Crystal & Space group & Theory & Volume [Å³ per atom] & measured \\
\hline
gallium nitride (GaN) & P-6m2, hexagonal & GGA-PBEsol & 10.0 & GaN (P63mc): volume 11.52 Å³/atom (diffraction) \\
intermetallic Ag2CuIn & P3m1, trigonal & GGA-PBEsol & 16.9 & - \\